Calculated properties

h-boron nitride (P6_3/mmc, #194), +3.38% shear deformation between [11-20] and [1-100] by DFT (PBE) -> conduction-band effective mass 0.52 mₑ
Bi2S3Sb2Te3 (R3m, #160), +2% biaxial strain parallel to (001) by PBE+D3(BJ) -> energy relative to the unstrained structure 5.707 meV atom⁻¹, average in-plane stress (σxx + σyy)/2 (tensile > 0) 1.597 GPa, mh* (harmonic average over directions) 0.230 mₑ
Au2Bi4LaY (P4mm, #99) by PET-OMat-S (machine-learned potential) -> lowest optical phonon frequency at Γ (imaginary shown as negative) 29.17 cm-1
O4RuTa (P2_1/c, #14) by MACE-MPA-0 (machine-learned potential) -> VRH shear modulus G 90.97 GPa, E_VRH 243.4 GPa, νH 0.338, vL (polycrystal) 6.395 km/s, polycrystalline shear wave velocity 3.167 km/s, elastic-constant Debye temperature TD 482.4 K
matlockite-type BaFI (P4/nmm, #129), under uniaxial strain of -2.25% in the [110] direction, other dimensions fixed by DFT (PBE) -> energy relative to the unstrained structure 2.763 meV atom⁻¹, uniaxial stress σ (positive in tension) -1.339 GPa
AuIn (P4/mmm, #123), +3% strain applied along the [001] axis by DFT (PBE) (remark: doubtful) -> average Fermi velocity 11.07 10⁵ m/s
ordered Mg0.75Zn0.25S (Pm-3m, #221), -0.75% biaxial strain parallel to (001) by PET-OMAD-S+D3(BJ) (machine-learned potential) -> atomic volume 16.2 A^3/atom
MgZn3O4 (P3m1), +2% biaxial strain in the (0001) plane, other dimensions held by WC -> theoretical lowest direct bandgap 1.039 eV [measured: Mg0.25Zn0.75O (alloy, wurtzite, P63mc): band gap 3.8 eV (film, 300 K, optical absorption)]
WC-type NbN (P-6m2), +3.6% shear strain between [1-100] and [11-20] by optB88-vdW (remark: without LO-TO splitting) -> maximum zone-center phonon frequency (no LO-TO splitting) 530 cm-1
ZnGeO2 (P4mm) by rev-vdW-DF2 -> theoretical band gap Eg 1.51 eV
Sc2LuAlO6 (P-6m2), at 3 GPa by LAK -> atomic volume 12.1 A^3/atom
GeS (germanium monosulfide) (R3m, #160) by MACE-MPA-0 (machine-learned potential) -> atomic volume 21.0 A^3/atom [measured: GeS (Pnma): volume 20.48 Å³/atom (diffraction)]